Compound, Symmetry, Case, Functional, Result, experiment
rhombohedral Li3Fe3MoO8, R-3m, -, r2SCAN+U, calculated minimum direct band gap 0.84 eV, -
trigonal InAlTeO6, P312, -, r²SCAN, calculated minimum direct band gap 2.90 eV, -
orthorhombic Rb2Tl7Cl9, Amm2, -, r2SCAN+rVV10, calculated minimum direct band gap 2.58 eV, -
hexagonal BiHg3Te4Br, P6_3mc, -, HSE06, calculated minimum direct band gap 1.70 eV, -
tetragonal HgPdCl4, P-42_1m, -, HSE06, calculated minimum direct band gap 2.39 eV, -
rhombohedral LiYTeSe, R3m, -, HSE06, calculated minimum direct band gap 3.02 eV, -
monoclinic mercury(II) molybdate, C2/c, -, HSE06, calculated minimum direct band gap 3.74 eV, -
orthorhombic Ba2GeH4, Fmm2, -, HSE06, calculated minimum direct band gap 1.21 eV; calculated density 4.34 g/cm^3, -
monoclinic mercury(I) sulfate, P2, NSP calculation, r²SCAN, calculated minimum direct band gap 2.78 eV, -
tetragonal Mn2BeSi3, P4mm, -, r²SCAN, calculated minimum direct band gap 1.09 eV, -
CaHgF4, P4/mmm, -, HSE06, calculated minimum direct band gap 4.46 eV, -
marcasite-type osmium diantimonide, -, -, HSE06, calculated minimum direct band gap 1.41 eV, -
Cd2P2O7, P-31m, -, HSE06, calculated minimum direct band gap 5.04 eV, -
cubic HgW2Cl6, Fm-3m, -, r2SCAN+rVV10, calculated minimum direct band gap 0.85 eV, -
BeThF6, Fm-3m, -, r2SCAN0, calculated minimum direct band gap 10.30 eV; calculated density 4.72 g/cm^3; energy relative to competing phases 231 meV atom⁻¹, -
trigonal CaZn2N2, P-3m1, -, HSE06, calculated minimum direct band gap 1.86 eV; calculated density 5.36 g/cm^3; energy relative to competing phases -52 meV atom⁻¹, "band gap 1.9 eV (crystalline CaZn2N2, powder, 300 K, optical absorption)"
orthorhombic Cs4CaCdSe4, I222, -, HSE06, calculated minimum direct band gap 3.31 eV, -
Ra2MnCl6, R-3, -, r²SCAN, calculated minimum direct band gap 3.33 eV, -
orthorhombic K2NaScAs2, Ibam, -, HSEsol, calculated minimum direct band gap 2.03 eV; calculated density 2.85 g/cm^3; energy relative to competing phases -39 meV atom⁻¹, -
tetragonal BaFeO2F, P4/mmm, -, HSE06, calculated minimum direct band gap 2.90 eV, -
cubic rubidium auride, Fm-3m, -, HSE06, calculated minimum direct band gap 2.56 eV, -
trigonal AgGeI3, P3m1, -, HSE06, calculated minimum direct band gap 1.19 eV, -
rhombohedral AgFeCl3, R3c, -, HSE06, calculated minimum direct band gap 3.58 eV, -
hexagonal Na5Li(O2)3, P-62m, -, HSE06, calculated minimum direct band gap 3.79 eV, -